Simulation summary

Formula; Symmetry; System; measured; Theory; Result
monoclinic ordered Cd0.5Zn0.5Te; Cm; manganese on the zinc site, Wyckoff site 2a, (x, y, z) = (0.49, 0, 0.49), atomic chemical potentials minimizing the defect formation energy; -; r²SCAN+rVV10 with HSE06 band edges; formation energy with the Fermi level at midgap 0.00 eV
YIrBN; P4/nmm; -; -; r²SCAN; "electric field gradient Vzz at B -0.98 ×10²¹ V/m²; B NQCC (absolute value) 0.965 MHz; highest B NQR frequency 0.483 MHz"
monoclinic lithium iridate; C2/c; -; Li2IrO3 (C2/m): bulk modulus = 106 GPa (single crystal, synchrotron single-crystal XRD to 3.8 GPa); r²SCAN; "G 74.5 GPa; tensile modulus 189 GPa; negative ratio of transverse to axial strain 0.27; mass per unit volume 7.94 g/cc; B 135 GPa; universal elastic anisotropy (AU) 0.39"
alpha-tricalcium dinitride; -; at a temperature of 300 K; -; r²SCAN; "50% thermal conductivity accumulation frequency at 100 nm grain size 83 cm⁻¹; 90% thermal conductivity accumulation frequency at 100 nm grain size 201 cm⁻¹"